Mn3Pd12Sb (space group P4/mmm) was studied in DFT (r2SCAN) (remark: metallic, and in good metals electrons carry most of the heat), where its K/μ equals 2.89, its P-wave velocity VP equals 4.72 km/s, its transverse elastic wave velocity vt equals 2.30 km/s, its Debye-averaged speed of sound equals 2.58 km/s, its θD equals 310 K and its minimum lattice contribution to the thermal conductivity equals 0.84 W/(m K).

Within DFT (r2SCAN), N1 O1 Zr6 (space group R32, no. 155) is found to have a bulk modulus B of 139 GPa.

Within DFT (r2SCAN), Ba1 H1 I3 O9 (space group P2_1/c, no. 14) is found to have a volume per atom of 15 Å³/atom. When it is measured, the volume is 15.30 Å³/atom (296 K, diffraction).

Within DFT (r2SCAN), O1 Sb2 Se2 (space group Cmc2_1, no. 36) is found to have a first-neighbor distance r(Sb–O) of 2.04 Å and a first-neighbor distance r(Sb–Se) of 2.73 Å.

Within DFT (r2SCAN), Al1 Sc1 Zn17 (space group R3m, no. 160) is found to have a R(450 nm) of 73 %, a R(550 nm) of 71 %, a R(633 nm) of 69 % and a R(650 nm) of 69 %.

Within DFT (r2SCAN), Co1 Cu1 Ge1 Rh1 (space group F-43m, no. 216) is found to have a first-neighbor distance r(Co–Cu) of 2.53 Å, a first-neighbor distance r(Co–Ge) of 2.53 Å and a first-neighbor distance r(Rh–Cu) of 2.53 Å.

Ag1 Au1 S3 (space group P2_1/c, no. 14) was studied in DFT (r2SCAN), where its formation energy equals 0.0 eV per atom.

LaMg5P4 (space group P-3m1) was studied in DFT (r2SCAN), where its mean net atomic charge of La from Bader analysis equals 1.51 e, its mean net atomic charge of Mg from Bader analysis equals 1.62 e and its mean net atomic charge of P from Bader analysis equals -2.40 e.